W3Mn (Fm-3m, no. 225) by hybrid DFT (HSE06) (remark: without LO-TO splitting) => top zone-centre optical mode 236 cm^-1
In2BiSe (R-3m) by DFT (PBEsol) (remark: without LO-TO splitting) => top zone-centre optical mode 117 cm^-1
CuAl4 (R-3m, no. 166) by DFT (PBEsol) (remark: without LO-TO splitting) => top zone-centre optical mode 308 cm^-1
BePb4S5 (R-3m, no. 166) by MACE-MPA-0 (machine-learned potential) (remark: without LO-TO splitting) => top zone-centre optical mode 280 cm^-1
MgHg2Zn2Se5 (I-4m2, no. 119) by PET-OMAD-S (machine-learned potential) (remark: without LO-TO splitting) => top zone-centre optical mode 308 cm^-1
ordered RhSn1.5Si0.5 (Fmm2, no. 42) by DFT (r2SCAN) (remark: without LO-TO splitting) => top zone-centre optical mode 247 cm^-1
CrMoPd8 (P4/m, no. 83) by PET-OMat-S (machine-learned potential) (remark: not the ground state; without LO-TO splitting) => top zone-centre optical mode 204 cm^-1
TiWC2 (R3m) by HSE03 (remark: without LO-TO splitting) => top zone-centre optical mode 776 cm^-1
Mg3WN3 (Cmcm) by PET-MAD-S 1.6 (machine-learned potential) (remark: without LO-TO splitting) => top zone-centre optical mode 867 cm^-1
Hf2NbRh6Zn3 (Immm), -2.25% uniaxial strain along [010], other dimensions held by DFT (PBEsol) (remark: without LO-TO splitting) => top zone-centre optical mode 236 cm^-1
SrYScTe4 (P2/m, no. 10), (001)-plane biaxial strain: +2.4% by PET-OMAD-S (machine-learned potential) (remark: without LO-TO splitting) => top zone-centre optical mode 209 cm^-1
Sn3Si4 (R-3m, no. 166) by DFT (PBEsol) (remark: without LO-TO splitting) => top zone-centre optical mode 451 cm^-1
CaAg2Zn2 (I4/mmm, no. 139) by DFT (r2SCAN) (remark: without LO-TO splitting) => top zone-centre optical mode 209 cm^-1
Tl2S (P-3m1, no. 164) by PET-OMat-S (machine-learned potential) (remark: without LO-TO splitting) => top zone-centre optical mode 184 cm^-1
Cd2Zn3S2Se3 (Imm2, no. 44), -1.5% uniaxial deformation along [010] by DFT (PBEsol) (remark: without LO-TO splitting) => top zone-centre optical mode 301 cm^-1
ZrSiC2 (P3m1, no. 156) by DFT (PBEsol) (remark: without LO-TO splitting) => top zone-centre optical mode 765 cm^-1
Hg2Cd4SeTe5 (P3m1, no. 156) by MACE-MPA-0 (machine-learned potential) (remark: without LO-TO splitting) => top zone-centre optical mode 165 cm^-1
Ca2ZrSnN4 (P2/m, no. 10) by vdW-DF-cx (remark: without LO-TO splitting) => top zone-centre optical mode 608 cm^-1
AgF2H (P6_3/mmc, no. 194), [1-100]–[0001] shear strain: +4.5% by r2SCAN+D3(BJ) (remark: without LO-TO splitting) => top zone-centre optical mode 2057 cm^-1
chalcopyrite CdSiAs2, ε_biax = +2% in the (100) plane, all other strains zero by hybrid DFT (HSE06) (remark: without LO-TO splitting) => top zone-centre optical mode 377 cm^-1
H5NBr2 (Imm2, no. 44) by PET-OMAD-S+D3(BJ) (machine-learned potential) (remark: without LO-TO splitting) => top zone-centre optical mode 3131 cm^-1
Hg3Zn2S4Te (R3m, no. 160) by Stillinger-Weber (force field) (remark: without LO-TO splitting) => top zone-centre optical mode 436 cm^-1
PbTe (P6_3/mmc, no. 194), (11-20)-plane biaxial strain: +2.4% by rev-vdW-DF2 (remark: without LO-TO splitting) => top zone-centre optical mode 99 cm^-1 [expt.: unstrained PbTe (Fm-3m): highest zone-centre phonon = 31.69 cm⁻¹ (300 K, zone-centre TO phonon)]
In4P2AsSb (P3m1, no. 156), (0001)-plane biaxial strain: -2% by GFN1-xTB (tight binding) (remark: without LO-TO splitting) => top zone-centre optical mode 344 cm^-1